Simulation summary

* ScPd4Zn3 (space group R-3m): r²SCAN per-atom electron population of the occupied Sc(3d) states 1.8, occupied Sc 3d band center relative to the Fermi level -2.98 eV, per-atom electron population of the occupied Pd(4d) states 9.5, occupied Pd 4d band center relative to the Fermi level -3.43 eV, per-atom electron population of the occupied Zn(3d) states 10, occupied Zn 3d band center relative to the Fermi level -7.42 eV
* ZrCo6Ge6 (space group P6/mmm): r²SCAN absorption cross section per unit volume of a small sphere in water from 400 to 700 nm 12 μm²/μm³, absorption cross section per unit volume of a small sphere in water from 700 to 1350 nm 6.0 μm²/μm³
* LaAgSn (space group Pnma): HSE calculated E_gap with SO coupling 0.00 eV
* CaMnAl9 (space group P6_3/mmc): r²SCAN volume per atom 17.8 A^3/atom
* α-CeAl3 (space group P63/mmc): r²SCAN calculated band gap 0.00 eV [expt.: band gap = 0 eV (a metal, no gap)]
* HfTi2 (space group Cmcm): r²SCAN energy width ΔE of the hyperbolic window 0.00 eV, average interband dielectric loss factor ε″ over the 800–2500 nm band 41
* FeHgAsO (space group P4/nmm): r²SCAN closest Fe–O contact distance 2.08 Å, closest Fe–As contact distance 2.39 Å, closest Hg–As contact distance 2.73 Å
* SrYMnS4 (space group P-1): r²SCAN mean Sr Bader volume 18.9 Å3, mean Y Bader volume 14.7 Å3, mean Mn Bader volume 11.5 Å3, mean S Bader volume 29.7 Å3
* LiEuPS4 (space group I4_1/acd): r²SCAN volume per atom 23.3 A^3/atom [expt.: volume = 23.47 Å³/atom (diffraction)]
* BaAlSn2 (space group Cmcm): r²SCAN unscreened intraband plasma energy 4.55 eV, smallest eigenvalue of the unscreened plasma frequency tensor 1.17 eV, lowest-energy plasmon 11.21 eV, solar absorptance of an opaque sample 42 %, daylight transmission at 10 nm thickness 22 %, energy width ΔE of the hyperbolic window 0.55 eV
* Ir4PdIn5 (space group P4/mmm): r²SCAN orbital-resolved DOS at EF for Pd 4d (eV⁻¹ per Pd atom) 0.17, orbital-resolved DOS at EF for Ir 5d (eV⁻¹ per Ir atom) 0.40, orbital-resolved DOS at EF for In 5s (eV⁻¹ per In atom) 0.025, orbital-resolved DOS at EF for In 5p (eV⁻¹ per In atom) 0.15
* LaMg9Zn3 (space group C2/m): r²SCAN closest Mg–Zn contact distance 2.79 Å, nearest-neighbour Zn–Zn distance 2.79 Å, closest La–Mg contact distance 3.47 Å
* Y3Mg3PtGe2 (space group P-62m): r²SCAN bulk modulus 80 GPa
* Y3Ta2N6 (space group I4/mmm): r²SCAN CIE L* 55, CIELAB a* (+ red, − green) -1, b* (CIELAB color) -12, CIE 1976 a,b chroma 12
* CaPd2Sn (space group P63/mmc): r²SCAN bulk resistivity times mean free path along the axis where the product is largest 15.7 ×10⁻¹⁶ Ω m²
* La6PdGe2 (space group P-62m): r²SCAN closest La–Pd contact distance 3.04 Å, closest La–Ge contact distance 3.16 Å
* Y4Al3Si (space group Imm2): r²SCAN mean Bader effective charge QB of Y 1.46 e, mean Bader effective charge QB of Al -1.11 e, mean Bader effective charge QB of Si -2.52 e
* Y2AuAl3 (space group Cm): r²SCAN bulk resistivity times mean free path along the axis where the product is largest 27.6 ×10⁻¹⁶ Ω m², spin polarization of the current 25 %
* Y6PSe5 (space group C2/m): r²SCAN λ at the reflectance dip 440 nm, R_min at the reflectivity dip 10 %
* CaLa2Sn (space group P4/mmm): r²SCAN stiffness coefficient c11 66.9 GPa, stiffness coefficient c12 12.9 GPa, stiffness coefficient c13 32.0 GPa, stiffness coefficient c33 64.1 GPa, stiffness coefficient c44 35.6 GPa, stiffness coefficient c66 14.2 GPa
* Pd8ZnIn2 (space group C2/m): r²SCAN mean Bader effective charge QB of Pd -0.26 e, mean Bader effective charge QB of Zn 0.54 e, mean Bader effective charge QB of In 0.79 e
* Ir2CuInB (space group P4/mmm): r²SCAN Fermi-level DOS including spin-orbit effects 0.20 per eV per atom
* TaPd5Zn (space group P4/mmm): r²SCAN λ at the reflectance dip 460 nm, R_min at the reflectivity dip 59 %
* Zr2Pt9Sn (space group P4/mmm): r²SCAN R(450 nm) 61 %, R(550 nm) 57 %, R(633 nm) 58 %, R(650 nm) 58 %